First-principles data

Pt₂B (P6₃/mmc, hexagonal) by LDA => mean atomic volume 12.4 Å³/atom
Sc₂SbAsO₆ (R3m, rhombohedral), (101̄0) biaxial strain, ε = -0.8% by PET-OMat-S+D3(BJ) (machine-learned potential) => mean atomic volume 14.6 Å³/atom
In₃Na (I4/mmm, tetragonal) by PET-OMAD-S (machine-learned potential) => mean atomic volume 24.8 Å³/atom
Co3Si (Pm-3m), +1.5% biaxial strain in the (111) plane by r2SCAN (remark: doubtful: the run may have ended in a false, metastable or unconverged electronic or spin state) => mean atomic volume 10.8 Å³/atom
TiTa₄VC₆ (P3̄m1, trigonal) by PET-OMAD-S (machine-learned potential) => mean atomic volume 10.4 Å³/atom
Sn₂NbSr₂BaO₉ (P3m1, trigonal) by r2SCAN => mean atomic volume 13.8 Å³/atom
In₂PSb (C2/m, monoclinic) by PBEsol => mean atomic volume 23.8 Å³/atom
IrAlLi₂O₄ (P2/m, monoclinic) by vdW-DF-cx => mean atomic volume 9.1 Å³/atom
PbAl₂Fe₃ (P3̄m1, trigonal) by WC => mean atomic volume 13.2 Å³/atom
Ti₂C (P3̄m1, trigonal) by HSEsol => mean atomic volume 12.8 Å³/atom
TiS₃ (P2₁/m, monoclinic) by HSE06+D3 => mean atomic volume 18.4 Å³/atom; vs experiment: volume 18.12 Å³/atom (293 K, diffraction)
GaAl₃Fe₂ (C2, monoclinic), (001) biaxial strain, ε = -0.5% by HSE06 => mean atomic volume 12.3 Å³/atom